Simulation summary

When LaLiCu2Ni2 (P-3m1) is calculated with OFR2, the density of states within about 0.2 eV of the Fermi level is 0.573 states/eV per atom.
We ran r2SCAN on A15 Mo3Si (#223) (-1.5% (001) biaxial strain) (remark: doubtful) and found that its density of states within about 0.2 eV of the Fermi level is 0.462 states/eV per atom.
When BaLaMn2S5 (#123) is calculated with OFR2, the density of states within about 0.2 eV of the Fermi level is 0.219 states/eV per atom, the spin polarisation near the Fermi level is 43.29 % and the largest spin moment on one atom is 3.882 μB.
We ran PBEsol on HfNbF6 (#225) and found that its density of states within about 0.2 eV of the Fermi level is 1.223 states/eV per atom.
We ran r2SCAN on FeAuSb4 (#10) ((001) in-plane biaxial strain of +3%, no out-of-plane cell relaxation) and found that its density of states within about 0.2 eV of the Fermi level is 0.569 states/eV per atom, its energy relative to the unstrained cell is 25.29 meV/atom and its mean in-plane stress, positive in tension is 5.425 GPa.
When RuFeIr4 (Pmmm) is calculated with optB88-vdW, the density of states within about 0.2 eV of the Fermi level is 1.025 states/eV per atom, the spin polarisation near the Fermi level is -1.20 % and the largest spin moment on one atom is 2.187 μB.
When Ni3Al5 (#12) ((001) in-plane biaxial strain of +3%, no out-of-plane cell relaxation) is calculated with r2SCAN, the density of states within about 0.2 eV of the Fermi level is 0.308 states/eV per atom, the energy relative to the unstrained cell is 17.99 meV/atom and the mean in-plane stress, positive in tension is 6.920 GPa.
When Ta3W3Ti2 (#71) (under 12 GPa) is calculated with r2SCAN, the density of states within about 0.2 eV of the Fermi level is 0.965 states/eV per atom.
We ran HISS on CaYPt2Ga (#44) and found that its density of states within about 0.2 eV of the Fermi level is 0.482 states/eV per atom.
When CrAsSiO (#51) is calculated with PBEsol, the density of states within about 0.2 eV of the Fermi level is 0.431 states/eV per atom, the spin polarisation near the Fermi level is 23.25 % and the largest spin moment on one atom is 2.337 μB.
When Mn2InGe (#123) is calculated with r2SCAN (remark: doubtful: it relaxed to a cell whose proportions differ from the given one's by over 8%), the density of states within about 0.2 eV of the Fermi level is 0.769 states/eV per atom, the mean Fermi velocity is 4.129 10⁵ m/s, the spin polarisation near the Fermi level is -42.51 % and the largest spin moment on one atom is 3.795 μB.
When PdSn4 (#68) (+1% [100] uniaxial strain) is calculated with PBEsol (remark: doubtful), the density of states within about 0.2 eV of the Fermi level is 0.406 states/eV per atom.
When γ-Ni is calculated with LDA (VWN), the density of states within about 0.2 eV of the Fermi level is 1.705 states/eV per atom, the mean Fermi velocity is 2.781 10⁵ m/s, the spin polarisation near the Fermi level is -79.74 % and the largest spin moment on one atom is 0.640 μB. In the lab, Ni (Fm-3m) shows an ordered moment of 0.6 μB (for Ni, reduced to saturation at 0 K).
When NiCu4Ag4 (I4/mmm) is calculated with HISS, the density of states within about 0.2 eV of the Fermi level is 0.216 states/eV per atom.
We ran r2SCAN+rVV10 on Zr2OsSi2 (#12) and found that its density of states within about 0.2 eV of the Fermi level is 0.385 states/eV per atom.
We ran LDA on B2 FeAl (+1% [110] uniaxial strain) and found that its density of states within about 0.2 eV of the Fermi level is 1.150 states/eV per atom, its mean Fermi velocity is 3.090 10⁵ m/s, its spin polarisation near the Fermi level is -64.71 % and its largest spin moment on one atom is 0.654 μB. Experiment gives unstrained FeAl (Pm-3m) an ordered moment of 0 μB (for Fe).